When tetragonal Hf3ZrO8 (P-42m) is calculated with HSE06, the calculated band gap is 6.10 eV.
We ran PBE on rhombohedral Li7TaO6 (R3) (+1% (0001) biaxial strain) and found that its a-axis length is 5.628 angstrom, its lattice constant c is 14.61 angstrom, its theoretical density is 4.045 g/cm3, its average nearest-neighbor distance is 1.950 angstrom, its shortest Ta–neighbor distance in the first coordination shell is 1.999 angstrom and its maximum first-shell bond length around tantalum is 2.052 angstrom.
We ran PBE+U on tetragonal NaSbVO4 (P4322) and found that its a-axis length is 6.421 angstrom and its lattice constant c is 9.023 angstrom.
We ran PBE on rhombohedral Li2TaVO6 (R3) (uniaxial strain ε = +2% along [0001]) and found that its volume per atom is 10.4 Å³ per atom.
When rhombohedral AuBiSe2 (R-3m) is calculated with PET-OMat-S (machine-learned potential), the lowest Γ-point phonon frequency excluding acoustic modes (imaginary reported as negative) is 45.01 cm-1.
When an atomically thin sheet of GeIn2Te4 (under an in-plane biaxial strain of +0.75%) is calculated with WC, the WF is 5.04 eV.
We ran PET-OMat-S (machine-learned potential) on orthorhombic LaNiGa2 (Cmmm) and found that its volume per atom is 20.0 Å³ per atom.
When tetragonal AlGaAs2 (P-4m2) (+0.8% (001) biaxial strain) is calculated with PBEsol, the E_strain is 0.943 meV per atom and the mean biaxial stress (tension positive) is 0.866 GPa.
When tetragonal In2PAs (P-4m2) is calculated with rSCAN (remark: doubtful: it includes the strain energy of another functional's geometry), the E_form is -0.38 eV atom⁻¹.
We ran MACE-MPA-0 (machine-learned potential) on tetragonal SnNbGe2 (P-4m2) and found that its elastic stiffness c44 is 4.68 GPa.
In experiments on TaNO (C2/m), a = 12.931, b = 3.874, c = 6.698 Å (powder X-ray diffraction, on the paper's own axes). We ran r2SCAN on monoclinic TaNO (C2/m) and found that its a-axis length is 13.09 angstrom, its unit-cell edge length b is 3.864 angstrom, its lattice constant c is 6.731 angstrom, its theoretical density is 8.639 g/cm3, its average nearest-neighbor distance is 1.947 angstrom and its β (conventional cell) is 107.7 °.
When In2SeS (P63mc) is calculated with HSE06@PBE, the calculated minimum direct energy gap is 1.219 eV.